When RbNaCaH4 (I4mm, #107) is calculated with evGW0@r2SCAN, the calculated smallest valence-to-conduction band gap at the same k-point is 6.268 eV.

When Si3GeSn2 (I-4m2, #119) (+3% biaxial strain in the (001) plane) is calculated with HSE06, the calculated smallest valence-to-conduction band gap at the same k-point is 0.410 eV.

When In2Al3As3P2 (Imm2, #44) is calculated with TASK, the calculated smallest valence-to-conduction band gap at the same k-point is 2.228 eV.

We ran HSE06 on CaAlPO (P63mc) (on the lattice of CaAlAsO) and found that its calculated smallest valence-to-conduction band gap at the same k-point is 3.846 eV.

We ran DSH on SnTiO3 (P2_1/m, #11) (-1.2% biaxial strain in the (010) plane) and found that its calculated smallest valence-to-conduction band gap at the same k-point is 3.589 eV.

When alpha-Bi2SeO5 (+1.6% uniaxial strain along [001]) is calculated with r2SCAN+D3(BJ), the calculated smallest valence-to-conduction band gap at the same k-point is 3.421 eV.

When Cu4SnSiS6 (Cm, #8) (-3.6% biaxial strain in the (001) plane, other dimensions held) is calculated with HSE06, the calculated smallest valence-to-conduction band gap at the same k-point is 1.656 eV, the strain-induced change in total energy is 27.36 meV atom⁻¹ and the avg. in-plane stress (+ = tension) is -6.899 GPa. In the lab, unstrained Cu2Sn0.5Si0.5S3 (alloy, Cc) shows a band gap of 1.4 eV.

When Rb2K2SeS (Pmn2_1, #31) is calculated with HSE06, the calculated smallest valence-to-conduction band gap at the same k-point is 3.060 eV.

When PbZn3Se2Te2 (R3m, #160) (on the lattice of HgZn3Se2Te2) is calculated with HSEsol, the calculated smallest valence-to-conduction band gap at the same k-point is 1.401 eV.

We ran LDA on InAl4N5 (R3m, #160) and found that its calculated smallest valence-to-conduction band gap at the same k-point is 1.491 eV. When Al0.8In0.2N (alloy, P63mc) is measured, the band gap is 4.44 eV (film, in the basal plane, 300 K, spectroscopic ellipsometry).

We ran r2SCAN+D3(BJ) on Ag2InBS4 (I-4, #82) (+3% biaxial strain in the (001) plane, other dimensions held) and found that its calculated smallest valence-to-conduction band gap at the same k-point is 1.602 eV.

We ran M05 on SiGe (P-3m1, #164) (-0.75% biaxial strain in the (0001) plane) and found that its calculated smallest valence-to-conduction band gap at the same k-point is 1.769 eV.

When MgZn3S2Te2 (C2) (-0.8% uniaxial strain along [100]) is calculated with evGW0@r2SCAN, the calculated smallest valence-to-conduction band gap at the same k-point is 3.059 eV.

We ran HSE06+D3 on CO2 (Pnma) and found that its calculated smallest valence-to-conduction band gap at the same k-point is 8.434 eV.

When γ-nitrogen (at 2 GPa) is calculated with PBEsol+D3(BJ), the calculated smallest valence-to-conduction band gap at the same k-point is 6.330 eV. Experiment gives N2 (Pa-3) an optical gap of 8.5 eV (film, 6 K, VUV absorption).

We ran HSE06 on SrSnS2 (R-3m, #166) and found that its calculated smallest valence-to-conduction band gap at the same k-point is 1.913 eV.